Benchmark for Li2Ti2(PO4)3 (Pbcn)

Volume
- calculated, r²SCAN+U: 11.87 Å³/atom
- expt.: 11.79 Å³/atom (290 K, diffraction)